Computed values

Q: What does r2SCAN give for PtPdSi (F-43m)?
A: The density of states N(E) averaged over approximately E_F ± 0.2 eV is 0.517 states/eV per atom and the average electron speed at the Fermi level is 8.175 10⁵ m/s.

Q: What does MACE-MPA-0 (machine-learned potential) give for Ba3Hf2SnO9 (P4/mmm)?
A: The V/N is 14.8 Å³/atom.

In the lab, Ni (Fm-3m) shows a band gap of 0 eV (a metal, no gap).
Q: What does PBE+rVV10L give for nickel (Fd-3m)?
A: The computed electronic band gap is 0.00 eV.

Task: estimate the r2SCAN+rVV10 result for Rb4ZnHgCl8 (Pm) (remark: doubtful: it includes the strain energy of another functional's geometry).
Answer: enthalpy of formation -1.81 eV per atom

Task: estimate the SCAN result for SiGa (P63mc) (remark: doubtful: it includes the strain energy of another functional's geometry).
Answer: ΔE relative to I-4m2 -29.66 meV/atom

Task: estimate the PW91 result for NiNaKF4 (Fmm2).
Answer: largest atomic spin magnetic moment 1.583 Bohr magnetons

Task: estimate the MACE-MPA-0+D3(BJ) (machine-learned potential) result for HgZn3Se4 (Pm).
Answer: V/N 24.4 Å³/atom

Task: estimate the PBE+D3(BJ) result for Mo3WS8 (Imm2) (-0.5% biaxial strain parallel to (010)).
Answer: longest Mo–X distance (X = first-shell neighbor) 2.403 Å and out-of-plane strain ε_⊥ for the (010) orientation 0.172 %